First-principles data

Formula	Symmetry	Theory	Atomic volume [Å^3/atom]	expt.
K₂BeFeO₄ (potassium beryllium iron oxide)	#82	r²SCAN	13.1	-
UB4	Pmmm	GGA-PBE	10.2	UB4 (P4/mbm): volume 9.97 Å³/atom (diffraction)